Hf2VTe6 (C2/m); MACE-MPA-0 (machine-learned potential) (remark: doubtful: it includes the strain energy of another functional's geometry); enthalpy of formation: -0.66 eV atom⁻¹
TiS$_2$I$_2$ (C2/m), neutral Ti-on-I antisite defect, 30-atom supercell, referenced to the pure elements; r²SCAN+D3(BJ)-ATM; energy of formation: 1.26 eV
Sc3RuPt2, (10-10) film, about 12 Å thick ({211} on the underlying cubic axes), with Cu for the outermost Pt; r²SCAN-L; work function: 3.39 eV
chalcopyrite CuBS$_2$, Br-on-S substitution, substitution level 1/16; DFT-LDA (remark: doubtful: it includes the strain energy of another functional's geometry); substitution energy E$_{sub}$: 2.18 eV
PbSnTe$_2$ (Amm2), isolated sheet, 3L; rSCAN; hole eff. mass (directional harmonic avg.): 0.123 m0
Mg$_6$TiO$_8$ (Fm$\bar{3}$m), neutral O vacancy (6-fold site), supercell of 30 atoms; r²SCAN+rVV10; calculated largest E$_g$ near the Fermi energy: 2.039 eV; calculated HOMO-LUMO energy gap ΔE$_{HL}$: 1.173 eV
h-YInO$_3$; rMS-RPBEl; calculated largest E$_g$ near the Fermi energy: 2.427 eV; calculated HOMO-LUMO energy gap ΔE$_{HL}$: 2.427 eV; vs lab value: band gap 3.8 eV (powder, diffuse reflectance edge)
ZnLiNaSe2(110) (C2/m, No. 12), 7.6 Å thick film; TASK; E$_{vac}$ − E$_{CBM}$: 1.48 eV